DFT results

## FLaO₂Pb (P2₁/m)
r²SCAN results
remark: without LO-TO splitting
ω_max(Γ): 481 cm^-1

## Cd2ZnO3 (Cc)
GGA-PBEsol results
remark: without LO-TO splitting
ω_max(Γ): 504 cm^-1

## HfPb2GeO8 (Pmmm)
PET-MAD-S 1.6 (machine-learned potential) results
remark: without LO-TO splitting
ω_max(Γ): 784 cm^-1

## CFe₃Pd (Pm3̄m)
r²SCAN results
remark: without LO-TO splitting
ω_max(Γ): 692 cm^-1

## PbTe₂ (I4/mcm), +2.25% shear strain between [110] and [001]
GFN1-xTB (tight binding) results
remark: without LO-TO splitting
ω_max(Γ): 224 cm^-1

## AlB₃P₂Sb₂ (Cmm2)
HSE results
remark: without LO-TO splitting
ω_max(Γ): 653 cm^-1

## CaNb₂O₆ (C2/m)
MACE-MPA-0 (machine-learned potential) results
remark: without LO-TO splitting
ω_max(Γ): 814 cm^-1
experimental value: CaNb2O6 (Pbcn): highest zone-centre phonon = 904 cm⁻¹ (powder, FT-Raman at room temperature)

## Pb₅S₅SeSn (P3m1)
GGA-PBEsol results
remark: without LO-TO splitting
ω_max(Γ): 232 cm^-1